First-principles data

DFT-HSE06 predicts that YCd$_4$SbO$_4$ (P4/mmm) (under an applied pressure of 5 GPa) has a calculated lowest direct band-gap energy E$_{dir}$ of 0.930 eV.
DFT-HSE06 gives delafossite CuAlO$_2$ (R$\bar{3}$m) a calculated lowest direct band-gap energy E$_{dir}$ of 3.974 eV.
rSCAN gives cubic BaZrO$_3$ (biaxially strained by +1.5% in the (001) plane) a calculated lowest direct band-gap energy E$_{dir}$ of 3.899 eV. In the lab, unstrained BaZrO3 (cubic perovskite, Pm-3m) shows a smallest direct gap of 4.86 eV (UV-visible transmittance).
GLLB-SC gives Ba$_2$CaHf$_3$O$_9$ (Amm2) a calculated lowest direct band-gap energy E$_{dir}$ of 6.833 eV.
GW (G0W0@PBE) gives cubic LaAlO$_3$ (Pm$\bar{3}$m) (biaxially strained by +1% in the (111) plane) a calculated lowest direct band-gap energy E$_{dir}$ of 4.863 eV. When unstrained LaAlO3 (R-3c) is measured, the band gap is 5.6 eV (single crystal, optical measurement).
B3LYP gives MgGeO$_3$ (P4mm) a calculated lowest direct band-gap energy E$_{dir}$ of 4.409 eV. When MgGeO3 (Pbca) is measured, the optical gap is 5.68 eV (polycrystal, 295 K, diffuse reflectance).
HSE06@PBE predicts that wurtzite CdSe (Cmc21 symmetry before relaxation) has a calculated lowest direct band-gap energy E$_{dir}$ of 1.372 eV. Experiment gives it a band gap of 1.74 eV (α, 298 K).
HSE06@PBE gives SnSi$_7$C$_8$ (Pm) ([010]–[100] shear strain: +1.5%) a calculated lowest direct band-gap energy E$_{dir}$ of 2.534 eV.
GFN1-xTB (tight binding) gives CuI (P3m1) (remark: doubtful: it relaxed to a cell whose proportions differ from the given one's by over 8%) a calculated lowest direct band-gap energy E$_{dir}$ of 3.075 eV. Measurements on CuI (zincblende, F-43m) find a band gap of 3.1 eV.
HSE06@PBE gives a 2D slab of In$_4$Se$_3$S a calculated lowest direct band-gap energy E$_{dir}$ of 2.353 eV.
PBEsol+D3(BJ) gives Ba$_2$SbI (P3m1) (using the Pb$_2$SbI cell parameters) a calculated lowest direct band-gap energy E$_{dir}$ of 0.663 eV.
DFT-HSE06 predicts that MgWO4 (I41/amd) has a calculated lowest direct band-gap energy E$_{dir}$ of 5.764 eV. In the lab, MgWO4 (wolframite, P2/c) shows a band gap of 4.06 eV (direct, optical absorption).
PW91 predicts that ScIn3O6 (R3) has a calculated lowest direct band-gap energy E$_{dir}$ of 2.150 eV.
WC predicts that Hf$_2$SnGeO$_8$ (Cmm2) has a calculated lowest direct band-gap energy E$_{dir}$ of 2.120 eV.
GW (G0W0@PBE) gives rhombohedral KNbO$_3$ a calculated lowest direct band-gap energy E$_{dir}$ of 4.679 eV.
HSE06@PBE gives In2GaAlO6 (R3) (+2.4% biaxial strain in the (0001) plane) a calculated lowest direct band-gap energy E$_{dir}$ of 3.230 eV.